| Crystal | Symmetry | System | Functional | Remark | VBM depth below vacuum [eV] | measured |
|---|---|---|---|---|---|---|
| CdP2 | Pna21 | (010) surface, 11.0 Å film | PBE+D3(BJ) | - | 4.87 | - |
| BiAs | R3m | (11-20) surface, 12.6 Å film | DFT (PBEsol) | - | 4.55 | - |
| CdSe | - | (10-10) film, about 11 Å thick | DFT (PBEsol) | - | 5.61 | - |
| TaPO5 | - | film, in (100) orientation,, about 10 Å thick (on the ordered crystal's own axes) | rVV10 | - | 7.62 | - |
| orthorhombic WPSb | Cmc21, #36 | (010) surface, 6.0 Å film | DFT (PBEsol) | - | 4.80 | - |
| chalcopyrite CuGaSe2 | - | (110) surface, 10.0 Å film | r²SCAN+D3(BJ) | - | 5.30 | - |
| orthorhombic Sb2Se3 | Pnma, #62 | 2D sheet, 2 layers | r²SCAN+rVV10 | - | 5.14 | Sb2Se3 (orthorhombic, Pbnm setting, Pnma): ionisation energy 5.13 eV ((100) face, XPS valence band edge and secondary electron cut-off) |
| monoclinic AlPO4 | P21, #4 | (001) surface, 4.5 Å film | PBE+D3 | - | 8.24 | - |
| orthorhombic Ge2N2O | Imm2, #44 | (110) surface, 8.8 Å film | DFT (PBE) | - | 6.82 | - |
| rock-salt CsCl | Fm-3m | (110) surface, 4.9 Å film | DFT (PBEsol) | - | 5.70 | CsCl (Pm-3m): ionisation energy 7.71 eV (photoelectric threshold) |
| monoclinic LaTaO4 | P2/c, #13 | (010) surface, 5.7 Å film | HSE06@PBE | - | 7.94 | - |
| tetradymite-type Sb2SeTe2 | - | 2D sheet, 1 layer | DFT-LDA | - | 5.15 | - |
| AgCrS2 | R3m | (11-20) surface, 6.9 Å film | vdW-DF-cx | - | 4.86 | - |
| MgGeN2 | P3m1 | (11-20) surface, 6.5 Å film | r²SCAN+D3(BJ) | - | 5.21 | - |
| rhombohedral CsAsF6 | R-3, #148 | (11-20) surface, 3.7 Å film | DFT (PBEsol) | - | 8.88 | - |
| orthorhombic Ga3Al2As5 | Imm2, #44 | (100) surface, 6.1 Å film | SCAN | - | 5.39 | - |
| orthorhombic ZnSiN2 | Pna21 | (100) surface, 7.9 Å film | PBE+D3(BJ) | - | 5.38 | - |
| β-Y2Si2O7 | C2/m | (110) surface, 16.3 Å film | DFT (PBEsol) | - | 6.31 | - |
| PbFCl-type SrFBr | - | (100) surface, 4.2 Å film | PBE0@PBE | - | 8.33 | - |
| GeSiO4 | Cmmm | (010) surface, 15.3 Å film | DFT (PBEsol) | - | 7.70 | - |
| trigonal ZrSSe | P3m1, #156 | 2D sheet, 5 layers | DFT-LDA | doubtful | 5.99 | - |
| w-InN | - | (11-20) surface, 8.8 Å film | RPBE | - | 5.15 | - |
| Mg3P2 | P-3m1 | (0001) surface, 13.0 Å film | optB88-vdW | - | 3.99 | - |
| CsNa2BO3 | - | film, in (100) orientation,, about 9 Å thick, with Se for the outermost O | DFT (PBE) | - | 3.30 | - |